Computed values

In the lab, As4 Nb1 Rb7 (Pmn21) shows a volume of 36.18 Å³/atom (diffraction). With r2SCAN+rVV10, we obtain for As4 Nb1 Rb7 (Pmn2_1) a volume of 35.4 Å³/atom.
Calculations on Na2ZnNiO4 (P2/c) with r2SCAN, harmonic yield a lowest optical phonon at Γ (negative if imaginary) by r2SCAN of 132 cm⁻¹, a highest phonon at Γ without the LO shift by r2SCAN of 584 cm⁻¹, a lowest phonon among the waves that double the cell (negative if imaginary) by r2SCAN of 85 cm⁻¹, a most imaginary phonon (negative, or 0 if there is none) by r2SCAN of 0 cm⁻¹, a top of the phonon spectrum by r2SCAN of 623 cm⁻¹ and a mean phonon frequency by r2SCAN of 344 cm⁻¹.